Crystal, Symmetry, System, Functional, Remark, Result, observed
KAu₄In₂, "I4/mcm, No. 140", ISPIN = 1, r2SCAN, -, V/N 23.0 Å^3/atom, "KAu4In2 (I4/mcm): volume = 22.45 Å³/atom (293 K, diffraction)"
Mn₄Ni₇Cu₂Ge₃, "R3m, No. 160", -, r2SCAN, -, formation energy -0.21 eV/atom, -
NaCu₃Fe₄O₁₂, "Im-3, No. 204", -, r2SCAN, -, formation energy -1.25 eV/atom, -
HfRu₁₁, "P-62m, No. 189", -, r2SCAN, -, bulk modulus K 302 GPa, -
BaLuHgF7, I4mm, -, r2SCAN, -, net magnetization 0.00 Bohr magnetons per atom, -
LuI₃, "R-3, No. 148", -, a fit to the RPA's screening (on r²SCAN's bands), -, screening wavenumber 1.17 Å⁻¹, -
CaLuScO₄, "Cmc2₁, No. 36", -, PBEsol, -, net magnetization 0.00 Bohr magnetons per atom, -
Al3B5C, P-62m, -, PBE, -, mass density 3.11 g/cm³; formation energy ΔEcp relative to the most competing phases 198 meV per atom; E_coh 5.37 eV/atom; total DOS at the Fermi energy 0.18 per eV per atom, -
LiGeP, "P6₃mc, No. 186", -, HSE06, -, computed smallest valence-to-conduction band separation at the same k-point 2.03 eV, -
ordered Cs₀.₅Na₀.₅Cl, "Fddd, No. 70", -, PBE, -, net magnetization 0.00 Bohr magnetons per atom, -
KAlH₄, "I4₁/a, No. 88", -, PBE, -, V/N 15.6 Å^3/atom, volume = 15.62 Å³/atom (diffraction)
W₂TcCo₂Si, "Cmcm, No. 63", -, r2SCAN, -, G 131 GPa; elastic modulus 343 GPa, -
K2PdBr4, P4/mmm, -, r²SCAN+rVV10, -, mass density 3.67 g/cm³; formation energy ΔEcp relative to the most competing phases -18 meV per atom; E_coh 3.07 eV/atom, density = 3.559 g/cm³
Mn₃Si, "Pm-3m, No. 221", -, r2SCAN, -, formation energy -0.23 eV/atom, Mn3Si (Fm-3m): formation enthalpy = -103 kJ/mol (298 K)
NaErS₂, "R-3m, No. 166", -, rev-vdW-DF2, 4f moments left out, net magnetization 0.00 Bohr magnetons per atom, -
FeV2O6, P42/mnm, -, r2SCAN, the magnetic order is undecided, net magnetization 0.00 Bohr magnetons per atom, -